Calculated properties

We ran DFT-r2SCAN on Ru4TiAl3 in Im-3m and found that its volume per atom is 13.6 Å³/atom. When Cs2AgSbCl6 double perovskite in No. 225 (2 GPa) is calculated with MACE-MPA-0 (machine-learned potential), the volume per atom is 30.1 Å³/atom. Measurements on Cs2AgSbCl6 (Fm-3m) at ambient pressure find a volume of 30.32 Å³/atom (213 K, diffraction).